Electronic dielectric constant, by material and method

zinc-blende CuBr
- experiment: 4
- experiment: 4.4 (optical dielectric constant)
- experiment: 4.08 (square of refractive index)
- calculated, PBE0: 4.1
- calculated, HSE06: 4.16
- calculated, PBE: 6.3

cubic ZnSe
- experiment: 5.9 (cubic)
- experiment: 5.7
- experiment: 5.8
- calculated, PBE0: 6
- calculated, PBE: 7.37
- calculated, LDA: 7.52

monoclinic LaTaO4
- experiment: 4.63 (monoclinic P21/c, ceramic, 300 K, infrared reflectivity fit)
- calculated, r²SCANh: 4.47
- calculated, HSE06: 4.38
- calculated, r2SCAN: 4.72

LiI (Fm-3m)
- experiment: 3.8 (tabulated)
- experiment: 3.82 (square of refractive index, labelled sodium D line)
- calculated, PBE: 4.128
- calculated, PBEsol: 4.345
- calculated, HSE06: 3.87

trigonal SbI3
- experiment: 4.4 (along c)
- experiment: 5.3 (in the basal plane)
- calculated, r2SCAN: 6.72
- calculated, HSE06: 6.62
- calculated, an independent-particle absorption spectrum (r²SCAN, shifted to HSE06's gap), by independent particles: 7.96

ferroelectric LiTaO3
- experiment: 4.75 (single crystal, at 500 nm, along c, square of index near 500 nm, not long-wavelength limit)
- experiment: 4.53 (single crystal, along c, 300 K, infrared reflectivity fit)
- experiment: 4.527 (single crystal, along c, 300 K, polarized infrared reflectivity)
- calculated, r2SCAN: 4.628
- calculated, PBEsol: 5.188
- calculated, PBE0: 4.29

chalcopyrite CuGaS2
- experiment: 6.15 (298 K)
- calculated, HSE06: 6.35
- calculated, r2SCAN: 7.41
- calculated, LDA: 8.8

cubic perovskite KZnF3 (Pm-3m)
- experiment: 2.17 (single crystal, infrared reflectivity at room temperature)
- experiment: 2.34 (cubic perovskite)
- calculated, LDA: 2.419
- calculated, PBE: 2.352
- calculated, r2SCAN: 2.271

orthoferrite TbFeO3
- experiment: 4.81 (orthorhombic perovskite, single crystal, along c, 300 K, infrared reflectivity fit)
- experiment: 4.82 (orthorhombic perovskite, single crystal, along a, 300 K, infrared reflectivity fit)
- experiment: 4.79 (orthorhombic perovskite, single crystal, along b, 300 K, infrared reflectivity fit)
- calculated, PBE: 11.4
- calculated, HSE06: 5
- calculated, PBE0: 4.97

bixbyite In2O3
- experiment: 4.6 (bixbyite)
- calculated, LDA: 4.79
- calculated, PBE: 5.01
- calculated, PBEsol: 4.92

rock-salt EuSe
- experiment: 5.3 (cubic)
- experiment: 5.35 (cubic)
- experiment: 5
- calculated, PBE0: 5.87
- calculated, HSE06: 6.03
- calculated, HSE06+D3: 6.77

rock-salt MnSe
- experiment: 8 (α, between 0.1 and 1.0 eV, infrared reflectivity dispersion analysis)
- calculated, r²SCAN shifted to the HSE06 gap: 7.87
- calculated, r²SCAN and HSE06: 8.06
- calculated, HSE06: 8.06

rock-salt EuS
- experiment: 5 (infrared reflectivity)
- calculated, HSE06: 5.97
- calculated, HSE06+D3: 7.15
- calculated, HSEsol: 7.13

Te3Cl2 (P21/c)
- experiment: 6
- calculated, an independent-particle absorption spectrum (r²SCAN+D4, shifted to HSE06's gap), by independent particles: 9.28
- calculated, r²SCAN+rVV10 shifted to the HSE06 gap: 9.67

15R-SiC (R3m)
- experiment: 6.52 (15R, in the basal plane, 300 K)
- experiment: 6.742 (15R, along c, 300 K)
- calculated, r2SCAN: 6.612
- calculated, PBE: 7.114
- calculated, PBEsol: 7.185

cubic InAs (F-43m)
- experiment: 12.25 (cubic)
- experiment: 12.3 (cubic)
- experiment: 11.8 (cubic)
- calculated, HSE06: 11.9
- calculated, HSE06+D3: 11.3
- calculated, r2SCAN: 13.79